HSE06+D3(BJ) gives 1T-TaTe2 in P-3m1 a computed energy band gap of 0.00 eV. When TaTe2 (C2/m) is measured, the band gap is 0 eV (metallic, no gap).

HISS gives a (010) slab of monoclinic O₄ScV in P2/c (5.2 Å film) a computed energy band gap of 5.15 eV. Experimentally, bulk O4ScV (I41/amd) has an optical gap of 3.49 eV (77 K, lowest band of the luminescence excitation spectrum).

HSE06+D3 gives W2MoSe3STe2 in Cm a computed energy band gap of 1.33 eV.

HSE06 gives a (110) slab of tetragonal Au₂BrCs₃ in P4/mmm (8.9 Å film) a computed energy band gap of 2.38 eV.

HSE06 gives a (001) slab of orthorhombic GeSc in Pnma (8.1 Å film) a computed energy band gap of 0.00 eV.

PBEsol predicts that RuAl2 in Fddd (remark: doubtful: the gap is so narrow that the bands may be crossed or inverted) has a computed energy band gap of 0.06 eV. Experimentally, RuAl2 (Fddd) has a band gap of 0.3 eV (polycrystal, 95% dense, Arrhenius fit of resistivity above 500 K).

HSE06 predicts that a (11-20) slab of rhombohedral AlRu₄Ta₂Ti in R-3m (4.3 Å film) has a computed energy band gap of 0.00 eV.

HSE06 gives monoclinic HgS₃Te₂Zn₄ in Cm a computed energy band gap of 1.56 eV.

HSE06 gives a (010) slab of monoclinic AuCsSeTe₂ in C2/c (13.2 Å film) a computed energy band gap of 1.55 eV.

HSE06 predicts that PoSe3 in Im-3m has a computed energy band gap of 0.00 eV.

PBEsol gives a (110) slab of cubic HfMoNiTi in F-43m (4.4 Å film) a computed energy band gap of 0.00 eV.

HSE06 predicts that a (010) slab of monoclinic Ca₅O₆Zn in C2/m (14.9 Å film) has a computed energy band gap of 3.11 eV.